First-principles data

| formula | space group | case | functional | remark | mean atomic volume [Å3/atom] | experiment |
|---|---|---|---|---|---|---|
| La2Zr2O5Te2 | I4/mmm | - | hybrid DFT (HSE06) | - | 21.0 | - |
| Be3ZnSeTe3 | R3m | - | PET-OMAD-S (machine-learned potential) | - | 22.2 | - |
| Cd2Pb2ZnSe5 | R3m | - | DFT (r2SCAN) | - | 30.9 | - |
| HfSeH2 | R-3m | - | SCAN+rVV10 | - | 12.6 | - |
| BaSr2ZrAl2O9 | P-3m1 | +0.5% (0001) biaxial strain | DFT (r2SCAN) | - | 12.4 | - |
| SnCdS2 | P4/mmm | - | DFT (LDA) | - | 21.0 | - |
| Si5Sn | I-4m2 | - | PET-MAD-S 1.6 (machine-learned potential) | - | 22.3 | - |
| Mg2AuInSe4 | Cm | - | DFT (PBEsol) | - | 26.4 | - |
| Co2HfSi2 | I4/mmm | - | r2SCAN+rVV10 | - | 13.0 | - |
| LiIBr2 | P6_3/mmc | under uniaxial strain of +2% in the [1-100] direction | DFT (r2SCAN) | - | 31.9 | - |
| SrNiSeO6 | P312 | external pressure of 4 GPa | SG4 | - | 11.9 | - |
| L10 VPt | - | +1% (001) biaxial strain | PET-OMat-S (machine-learned potential) | - | 14.4 | unstrained VPt (P4/mmm): volume = 14.08 Å³/atom (diffraction) |
| Li2LuAlO4 | I-42m | - | DFT (LDA) | - | 9.7 | - |
| LaIrH6 | R-3m | - | DFT (r2SCAN) | - | 9.4 | - |
| InAl3P3As | P3m1 | - | DFT (LDA) | - | 21.7 | - |
| Co3CuAl2 | P4mm | - | DFT (PBEsol) | - | 11.4 | - |
| MgSc3Ag2 | P4/mmm | - | PET-MAD-S 1.6 (machine-learned potential) | - | 21.0 | - |
| SnPt2Se6 | C2/m | - | DFT (LDA) | - | 22.0 | - |
| Cs2PbBr3I | I4mm | - | DFT (PBEsol) | - | 44.9 | - |
| titanium (Ti) | Fddd | - | SevenNet-l3i5 (machine-learned potential) | doubtful: it relaxed to a cell whose proportions differ from the given one's by over 8% | 17.3 | Ti (P63/mmc): volume = 17.66 Å³/atom (diffraction) |
| Rh3PtAl4 | Pmmm | - | hybrid DFT (HSE06) | - | 13.4 | - |
| Ca2AsH | P-3m1 | - | DFT (r2SCAN) | - | 25.4 | - |
| BiSc3In2N6 | P3m1 | - | HSEsol | - | 12.3 | - |
| Zr3TiAg4In4 | P-43m | - | hybrid DFT (HSE06) | - | 22.1 | - |
| Sr2Au2ZnSi5 | Amm2 | -1% uniaxial strain along [100] | MACE-MPA-0 (machine-learned potential) | - | 20.0 | - |
| Cu3BiTe4 | I4/mmm | - | PET-OMat-S (machine-learned potential) | - | 24.6 | - |
| Cs2NaTlF6 | Fm-3m | - | DFT (r2SCAN) | - | 18.2 | - |
| V2MoO8 | Cm | - | DFT (PBEsol) | - | 13.1 | V2MoO8 (Cmm2): volume = 13.18 Å³/atom (diffraction) |
| Pt5Pd3 | R-3m | - | r2SCAN+D3(BJ) | - | 14.9 | - |
| GaAl6As7 | I-4m2 | - | DFT (PBEsol) | - | 22.8 | - |
| Ti4Pt4Pb3Si | Pmm2 | - | DFT (PBEsol) | - | 19.4 | - |
| MgYScPd2 | I-4m2 | - | SevenNet-0 (machine-learned potential) | - | 21.5 | - |